{"formula": "WVS₄ (tungsten vanadium sulfide)", "sg": "P6̄m2, hexagonal", "case": "substitutional Ta impurity at the W site, 1/4 substitution", "xc": "r2SCAN meta-GGA", "remark": "doubtful: it includes the strain energy of another functional's geometry", "substitutional energy [eV]": -0.76}
{"formula": "ZrSeTe", "sg": "P6̄m2, hexagonal", "case": "substitutional Sb impurity at the Se site, 1/8 substitution", "xc": "r2SCAN+rVV10", "remark": "doubtful: it includes the strain energy of another functional's geometry", "substitutional energy [eV]": 1.85}
{"formula": "BiSbSe₃", "case": "neutral Bi on the Se site (next to 3 Bi) in a sheet, biaxial strain ε∥ = +1.5%, cell size 35 atoms", "xc": "HSE06 hybrid DFT", "largest local magnetic moment (spin contribution) [μB]": 0.232}
{"formula": "Al₂Ru intermetallic", "sg": "Fm3̄m, cubic", "case": "(110) face, film 10.2 angstroms in thickness", "xc": "optB88-vdW", "density of states within about 0.2 eV of the Fermi energy [states/eV per atom]": 0.449}
{"formula": "orthorhombic Sb₂Se₃", "xc": "rev-vdW-DF2", "theoretical electronic band gap [eV]": 0.79, "observed": "band gap 1.2 eV (300 K)"}
{"formula": "HfSSe", "sg": "P2₁/m, monoclinic", "case": "sheet, 1L", "xc": "SevenNet-0+D3(BJ) (machine-learned potential)", "energy of cleavage [J/m2]": 0.42}
{"formula": "GaAl4As5", "sg": "I-4", "xc": "PBE+D3(BJ)", "hole effective mass (harmonic mean over directions) [mₑ]": 0.211}
{"formula": "AlSb (aluminum antimonide)", "case": "(110) face, film 6.6 angstroms in thickness", "xc": "MS2", "theoretical electronic band gap [eV]": 0.23, "observed": "bulk AlSb (zincblende, F-43m): band gap 1.63 eV"}
{"formula": "L10 NiPt", "sg": "P4/mmm, tetragonal", "case": "(110) face, film 11.5 angstroms in thickness", "xc": "PET-OMat-S (machine-learned potential)", "specific surface energy [J/m2]": 2.13}
{"formula": "PtCdPb intermetallic", "case": "(110) film, about 9 Å thick, with mercury in place of the outermost cadmium", "xc": "DFT (PBE)", "workfunction [eV]": 4.31}
{"formula": "ScAlO3", "sg": "R3c", "case": "Ge substituting for Al, 1 in 8", "xc": "DFT-LDA", "total spin magnetic moment of the cell [μB]": 0.999, "largest local magnetic moment (spin contribution) [μB]": 0.310}
{"formula": "HfTiO₄ (hafnium titanium oxide)", "sg": "P2/c, monoclinic", "case": "(001) face, film 5.0 angstroms in thickness", "xc": "DFT (PBEsol)", "nearest-neighbor distance averaged over all atoms [Å]": 1.924, "distance between the top and bottom atomic planes of the slab [Å]": 3.516, "minimum interatomic distance [Å]": 1.825}
{"formula": "double perovskite Sr₂CoReO₆", "case": "(100) face, film 5.6 angstroms in thickness", "xc": "DFT (PBE)", "remark": "not the ground state", "theoretical electronic band gap [eV]": 0.00}
{"formula": "Ga4P3As", "sg": "R-3m", "xc": "DFT (PBE)", "lattice parameter a [Å]": 7.865, "c-axis length [Å]": 19.49}
{"formula": "VMoC₂ (vanadium molybdenum carbide)", "sg": "R3̄m, rhombohedral", "case": "(101̄0) face, film 5.2 angstroms in thickness", "xc": "DFT (PBEsol)", "workfunction [eV]": 4.44}
{"formula": "SnSi (tin silicide)", "sg": "Pmma, orthorhombic", "case": "(001) face, H-terminated 12.2 Å slab", "xc": "DFT (PBE)", "remark": "doubtful", "workfunction [eV]": 4.32}
{"formula": "Ge₃SiO₈", "sg": "P2/m, monoclinic", "xc": "DFT (PBE)", "conduction-band effective mass [mₑ]": 0.27}
{"formula": "LaB₆ (lanthanum boride)", "sg": "Pm3̄m, cubic", "case": "neutral interstitial B, 28 atoms/cell", "xc": "DFT (PBEsol)", "density of states within about 0.4 eV of the Fermi energy [states/eV per atom]": 0.136}
{"formula": "TaW₂ intermetallic", "sg": "Fmmm, orthorhombic", "case": "(001) face, film 13.5 angstroms in thickness", "xc": "rev-vdW-DF2", "remark": "doubtful: it includes the strain energy of another functional's geometry", "specific surface energy [J/m2]": 3.48}
{"formula": "TiNbGa₂ intermetallic", "sg": "Pmmm, orthorhombic", "case": "(110) face, film 9.1 angstroms in thickness", "xc": "PW91", "remark": "doubtful: it includes the strain energy of another functional's geometry", "specific surface energy [J/m2]": 1.34}
{"formula": "alpha-quartz SiO2", "sg": "P3121", "case": "(0001) surface, 16.4 Å film", "xc": "SCAN", "CBM depth below vacuum [eV]": 4.40, "observed": "SiO2 (phase not stated): electron affinity 0.9 eV"}
{"formula": "Mg₂Zn₃Te₅ (magnesium zinc telluride)", "sg": "R3m, rhombohedral", "case": "(010) face, film 4.4 angstroms in thickness", "xc": "HSE06+D3(BJ)-ATM", "theoretical direct gap Eg,dir [eV]": 3.459}
{"formula": "ZrS₃ (zirconium sulfide)", "sg": "P2₁/m, monoclinic", "case": "+2% biaxial strain in the (001) plane", "xc": "B3LYP", "theoretical width of the largest electronic gap close to EF [eV]": 2.606, "theoretical energy separation between the highest filled and lowest empty states [eV]": 2.606, "observed": "unstrained ZrS3 (monoclinic, P21/m): optical gap 2.17 eV (single crystal, optical transmission)"}
{"formula": "CeRh₂P₂ (cerium rhodium phosphide)", "sg": "P4/nmm, tetragonal", "xc": "DFT (PBEsol)", "ΔEf [eV per atom]": -1.19}
{"formula": "HfSnS₂Se₂", "sg": "Pm, monoclinic", "case": "neutral interstitial Hf, 24 atoms/cell", "xc": "HSEsol", "theoretical energy separation between the highest filled and lowest empty states [eV]": 0.070}
{"formula": "zinc-blende FeN", "sg": "F4̄3m, cubic", "case": "(110) face, film 7.5 angstroms in thickness", "xc": "PET-OMat-S (machine-learned potential)", "specific surface energy [J/m2]": 1.36}
{"formula": "YCI", "case": "neutral missing I atom in a sheet, 24-atom cell, chemical potentials of the pure elements", "xc": "SevenNet-l3i5 (machine-learned potential)", "formation enthalpy [eV]": 1.96}
{"formula": "SrHfSe6", "case": "sheet", "xc": "DFT (PBE)", "remark": "doubtful", "workfunction [eV]": 4.78}
{"formula": "wurtzite InAs", "sg": "P63mc", "xc": "SevenNet-l3i5 (machine-learned potential)", "volume [A^3/atom]": 29.5, "observed": "InAs (F-43m): volume 27.79 Å³/atom (diffraction)"}
{"formula": "dhcp K", "case": "(101̄0) face, film 8.2 angstroms in thickness", "xc": "DFT (PBE)", "nearest-neighbor distance averaged over all atoms [Å]": 4.614, "distance between the top and bottom atomic planes of the slab [Å]": 6.319, "minimum interatomic distance [Å]": 4.613}
{"formula": "Ga₂O₃ (gallium oxide)", "case": "(100) film, about 12 Å thick, with indium in place of the outermost gallium", "xc": "DFT (PBE)", "theoretical electronic band gap [eV]": 2.06}
{"formula": "MnP (manganese phosphide)", "sg": "Pnma, orthorhombic", "case": "(100) face, film 10.4 angstroms in thickness", "xc": "r2SCAN meta-GGA", "remark": "doubtful: it includes the strain energy of another functional's geometry", "specific surface energy [J/m2]": 2.75}